Calculated properties

Formula  Symmetry  System  lab value  Functional  Volume [Å³ per atom]
ScB3S6  P-6c2  -  -  r2SCAN+rVV10  22.4
Ag2InGe  P2_1/m  -  -  r2SCAN  20.2
PrZn3WN5  P2_1  -  -  r2SCAN  13.6
ordered FeGa1.5Al2.5  Cm  -  -  r2SCAN  14.9
Zn2SnO3(CO3)  P2_1/m  -  -  r2SCAN+rVV10  12.2
FeAl12  Im-3  -  -  r2SCAN  15.8
AlB2-type NbB2  -  -  -  r2SCAN  9.2
Rh(NO2)3  R-3  -  -  r2SCANh  11.4
Li3BaHoO4  Pc  -  -  r2SCAN  13.6
Y2MnBBi  Cmmm  -  -  r2SCAN+rVV10  21.8
NiPdSi  P4/nmm  -  -  r2SCAN  13.7
Cu2TiO3(SeO3)  P-1  -  -  r2SCAN+rVV10  12.0
CrVO4  Pmn21  -  CrVO4 (Cmcm): volume 11.38 Å³/atom (diffraction)  r2SCAN+U  9.9
NbV3Cr4Al4  P-3m1  -  -  r2SCAN  14.6
WPt3  Pm-3m  -  -  r2SCAN  15.4
BiGaO3  R-3  -  -  r2SCAN  15.5
Bi2ZrSnS6  P2_1/m  -  -  r2SCAN+rVV10  25.6
PtSi2As4  P1  no spin  -  r2SCAN+rVV10  21.1
AgTiNbO5  C2/m  -  -  r2SCAN  13.6
SrNi6Al6TiO18  R-3  -  -  HSE06  9.5
MgSb5  C2/m  -  -  r2SCAN+rVV10  29.2
Ti3Nb2Mn5  Cmcm  -  -  r2SCAN  14.9
Cu2GaGe  R-3m  -  -  r2SCAN  15.0
Cu2NiWO5  P-1  -  -  r2SCAN+U  12.3